Calculated properties

| Crystal | Symmetry | Method | Remark | Enthalpy of formation [eV atom⁻¹] | observed |
|---|---|---|---|---|---|
| GaNi₂Zn | P4/mmm | TM | - | -0.4 | - |
| TiMoPt2Al4 | Pmmm | BEEF-vdW | - | -0.6 | - |
| Mo₂Ta₂CN | Pm | BLYP | - | -0.4 | - |
| Rb₂GeF₄Br₂ | I4/mmm | PBEsol+D3(BJ) | doubtful: it includes the strain energy of another functional's geometry | -2.3 | - |
| Ti2Pt2InSb | I-42d | AM05 | - | -0.7 | - |
| InAgTe₂ | R3m | DFT-LDA | - | -0.2 | InAgTe2 (I-42d): formation enthalpy = -115.1 kJ/mol (powder, 298 K, solid-state EMF at 420-489 K) |
| AuRaSF | P4/nmm | GGA-PBEsol | - | -1.8 | - |
| Pt₂IrCr₃Zr₆ | Cmmm | MS1 | doubtful: it includes the strain energy of another functional's geometry | -0.5 | - |